Simulation summary

Calculations on As substituting for Te in Cu2ZnSiS2Te2 [Fmm2] (1 in 8) with DFT-HSE06 yield a calculated largest spacing between adjacent energy levels near the Fermi level of 0.788 eV and a calculated gap between the highest occupied and lowest unoccupied levels of 0.000 eV.

With BLYP, we obtain for Ag substituting for Ir in TiIrAu [C2/m] (1 in 12) a N(E) within ~0.4 eV of EF of 0.584 states/eV per atom.

Calculations on substitutional Fe on the vanadium site in tetragonal LaVO4 (site fraction 1/6) with r²SCAN+rVV10 yield a calculated largest spacing between adjacent energy levels near the Fermi level of 0.868 eV and a calculated gap between the highest occupied and lowest unoccupied levels of 0.868 eV. Experiment gives undoped LaVO4 (monoclinic monazite, P21/c) a band gap of 3.5 eV (powder).

With DFT-r2SCAN, we obtain for Ta substituting for Te in TeO3 [P6322] (1 in 12) a calculated largest spacing between adjacent energy levels near the Fermi level of 1.080 eV and a calculated gap between the highest occupied and lowest unoccupied levels of 0.000 eV. Measurements on undoped TeO3 (VF3-type rhombohedral (phase I, beta-TeO3), R-3c) find a band gap of 3.25 eV (powder).

Calculations on the BaAu2InSn(100) surface [#119] (thickness t = 9.3 Å) with DFT-PBEsol yield a surface energy per unit area of 0.74 J m-2.

Calculations on the MgSnFeF6(100) surface [#5] (thickness t = 5.3 Å) with HSE12s yield a calculated bandgap of 4.73 eV.

Calculations on substitutional Al on the Zn site (next to 2 Ag, 2 Ti and 8 Zn) in TiAgZn6 [#123] (site fraction 1/24) with DFT-r2SCAN yield a N(E) within ~0.4 eV of EF of 0.347 states/eV per atom.

With DFT-PBEsol, we obtain for the SrHN(110) surface [#63] (thickness t = 12.0 Å) an EA of 1.73 eV.

Calculations on the (11-20) surface of Ag3Cu2Al2 [R3m] (5.6 Å film) with DFT-r2SCAN yield a calculated bandgap of 0.00 eV.

Calculations on MgGa5 [#12] with MACE-MPA-0 (machine-learned potential) yield a softest optical mode frequency at q = 0 (negative if unstable) of 52.82 cm⁻¹.

Calculations on Zr substituting for V in VCr2AlB4 [Pmmm] (1 in 4) with HISS yield a N(E) within ~0.4 eV of EF of 0.189 states/eV per atom.

Calculations on Ca5LaAg4Ga2 [#107] (large pair separation) with DFT-r2SCAN yield a N(E) within ~0.4 eV of EF of 0.627 states/eV per atom.

Calculations on the Ba3Sr3Ca(0001) surface [#176] (thickness t = 3.4 Å) with vdW-DF-cx yield a N(E) within ~0.2 eV of EF of 0.807 states/eV per atom.

With HISS, we obtain for the Co3Al2Si(110) surface [#123] (thickness t = 3.9 Å) (remark: doubtful) a spin polarization P close to the Fermi level of 45.24 %.

Calculations on CaPdCuGa [#160] with DFT-PBEsol yield a ΘD (elastic) of 269.5 K.

Calculations on Bi substituting for Se in CuGa2AsSe2 [I-4m2] (1 in 10) with LC-ωPBE (remark: doubtful: a hybrid seldom loses a moment, so this one has probably kept a false state from its start) yield a calculated largest spacing between adjacent energy levels near the Fermi level of 1.450 eV, a calculated gap between the highest occupied and lowest unoccupied levels of 0.000 eV, a net spin magnetic moment per cell of 0.000 μ_B and a maximum spin magnetic moment on a single atom of 0.000 μ_B.

With DFT-PBEsol, we obtain for the KCrSeTe(11-20) surface [#160] (thickness t = 7.9 Å) a calculated bandgap of 0.00 eV.

With r²SCAN+SOC, we obtain for La substituting for Ca in CaPd3Au2 [P6/mmm] (1 in 6) (remark: doubtful: it includes the strain energy of another functional's geometry) a substitutional energy of -1.21 eV.

Calculations on substitutional Ta on the Al site (6-fold site) in Cu2Al3 [#164] (site fraction 1/27) with DFT-r2SCAN yield a substitutional energy of 2.10 eV.

Calculations on Ti substituting for Nb in TaNbW2 [P4/mmm] (1 in 8) with DFT-PBEsol yield a N(E) within ~0.4 eV of EF of 0.778 states/eV per atom.

Calculations on a 2D sheet of Pb5S2I6 [#12] (2-layer) with vdW-DF-cx yield an E_vac − E_VBM of 5.85 eV.

With DFT-PBEsol, we obtain for the Co2Pt3Ni4(100) surface [#12] (thickness t = 10.4 Å) an electron work function of 4.82 eV.

With DFT-HSE06, we obtain for a neutral Ge-on-Mo antisite in MoGeO4 [#109] (24-site supercell) a N(E) within ~0.4 eV of EF of 0.006 states/eV per atom, a net spin magnetic moment per cell of 6 μ_B and a maximum spin magnetic moment on a single atom of 1.308 μ_B.

With DFT-r2SCAN, we obtain for the CsRbTe3(110) surface [#36] (thickness t = 13.7 Å) an E_vac − E_VBM of 4.03 eV.